- SrSc2O4 [Cmcm]: r²SCAN (remark: without LO-TO splitting) highest Γ-point phonon frequency 666 cm⁻¹
- rhombohedral Cd$_2$Zn$_3$S$_2$Te$_3$ [R3m, no. 160], +2.4% biaxial strain in the (0001) plane, other dimensions held: Stillinger-Weber (force field) (remark: without LO-TO splitting) highest Γ-point phonon frequency 402 cm⁻¹
- cubic HfZr$_3$CN$_3$ [Pm$\bar{3}$m, no. 221]: LDA (remark: without LO-TO splitting) highest Γ-point phonon frequency 567 cm⁻¹
- tetragonal Pt$_4$Pd$_6$LiAu [I4/mmm, no. 139]: PBEsol (remark: without LO-TO splitting) highest Γ-point phonon frequency 344 cm⁻¹
- monoclinic MoGeO$_2$ [C2/m, no. 12], -3% biaxial strain in the (010) plane, other dimensions held: r²SCAN (remark: doubtful; without LO-TO splitting) highest Γ-point phonon frequency 631 cm⁻¹
- MgZr3N [Pmmm], -2.4% uniaxial strain along [100]: r²SCAN (remark: without LO-TO splitting) highest Γ-point phonon frequency 589 cm⁻¹
- Zr2MoAu [P4/mmm]: PBEsol (remark: without LO-TO splitting) highest Γ-point phonon frequency 228 cm⁻¹
- rhombohedral Na$_3$AuSe$_2$ [R$\bar{3}$c, no. 167]: r²SCAN (remark: without LO-TO splitting) highest Γ-point phonon frequency 247 cm⁻¹
- trigonal Ba$_2$ZnF$_6$ [P$\bar{3}$m1, no. 164]: r²SCAN (remark: without LO-TO splitting) highest Γ-point phonon frequency 452 cm⁻¹
- tetragonal Pd$_2$Ag$_2$Zn [I4/mmm, no. 139]: HSE06 (remark: without LO-TO splitting) highest Γ-point phonon frequency 208 cm⁻¹
- rhombohedral PbHg$_3$ZnTe$_5$ [R3m, no. 160], on the lattice of CdHg3ZnTe5: r²SCAN (remark: without LO-TO splitting) highest Γ-point phonon frequency 188 cm⁻¹
- rhombohedral TlGaF$_6$ [R$\bar{3}$, no. 148]: PBEsol (remark: without LO-TO splitting) highest Γ-point phonon frequency 574 cm⁻¹
- trigonal FeTaCSe$_2$ [P3m1, no. 156]: rVV10 (remark: without LO-TO splitting) highest Γ-point phonon frequency 591 cm⁻¹
- tetragonal Ga$_5$P$_2$As$_3$ [I$\bar{4}$m2, no. 119], on the lattice of In5P2As3: r²SCAN (remark: without LO-TO splitting) highest Γ-point phonon frequency 280 cm⁻¹
- tetragonal Sc$_2$SbO$_2$ [I4/mmm, no. 139]: PBEsol (remark: without LO-TO splitting) highest Γ-point phonon frequency 599 cm⁻¹
- Si [Ia-3], at 6 GPa: PET-OMAD-S (machine-learned potential) (remark: without LO-TO splitting) highest Γ-point phonon frequency 510 cm⁻¹; vs experiment: Si (diamond cubic, Fd-3m) at ambient pressure: highest zone-centre phonon = 520 cm⁻¹ (single crystal, micro-Raman)
- tetragonal AlBAs$_2$ [P$\bar{4}$m2, no. 115], -2% biaxial strain in the (100) plane: r²SCAN (remark: without LO-TO splitting) highest Γ-point phonon frequency 647 cm⁻¹
- trigonal Pb$_4$Ge$_3$Sn [P3m1, no. 156]: LDA (remark: without LO-TO splitting) highest Γ-point phonon frequency 211 cm⁻¹
- tetragonal Cu$_2$CdGeSe$_4$, -0.8% uniaxial strain along [100]: PBEsol (remark: without LO-TO splitting) highest Γ-point phonon frequency 261 cm⁻¹; vs experiment: unstrained Cu2CdGeSe4 (Pmn21): highest zone-centre phonon = 277 cm⁻¹ (powder, 295 K, micro-Raman)
- tetragonal Ni$_2$AuIn [P4/mmm, no. 123]: WC (remark: without LO-TO splitting) highest Γ-point phonon frequency 237 cm⁻¹
- InAlBi2 [Pmmn]: HSE06 (remark: without LO-TO splitting) highest Γ-point phonon frequency 200 cm⁻¹
- AgLi2LaP2 [P-3m1]: LDA (remark: without LO-TO splitting) highest Γ-point phonon frequency 441 cm⁻¹
- tetragonal TiNbGe$_2$As$_2$ [P4mm, no. 99]: r²SCAN (remark: without LO-TO splitting) highest Γ-point phonon frequency 292 cm⁻¹
- tetragonal ZrSe [P4/nmm, no. 129]: HSE06 (remark: without LO-TO splitting) highest Γ-point phonon frequency 219 cm⁻¹
- PdNb2S6 [C2/m]: r2SCAN+rVV10 (remark: without LO-TO splitting) highest Γ-point phonon frequency 394 cm⁻¹
- rhombohedral CaSc$_2$SnO$_6$ [R3, no. 146]: SevenNet-0 (machine-learned potential) (remark: without LO-TO splitting) highest Γ-point phonon frequency 619 cm⁻¹
- SnGe5C2 [Cmm2], at 2 GPa: r²SCAN (remark: without LO-TO splitting) highest Γ-point phonon frequency 560 cm⁻¹
- cubic CdO [Fm$\bar{3}$m, no. 225]: optB88-vdW (remark: without LO-TO splitting) highest Γ-point phonon frequency 252 cm⁻¹; vs experiment: highest zone-centre phonon = 262 cm⁻¹ (rocksalt, infrared measurements)
- tetragonal Zr$_2$TiNbN$_4$ [I4/mmm, no. 139]: PBEsol (remark: without LO-TO splitting) highest Γ-point phonon frequency 614 cm⁻¹
- hexagonal Ni$_3$Ge [P6$_3$/mmc, no. 194]: PBEsol (remark: without LO-TO splitting) highest Γ-point phonon frequency 306 cm⁻¹
- monoclinic In$_2$C$_3$N$_6$ [C2/m, no. 12], +3% uniaxial strain along [100]: r²SCAN (remark: without LO-TO splitting) highest Γ-point phonon frequency 2115 cm⁻¹
- monoclinic Cu$_2$In$_2$SO$_3$ [Cm, no. 8]: PBEsol (remark: without LO-TO splitting) highest Γ-point phonon frequency 591 cm⁻¹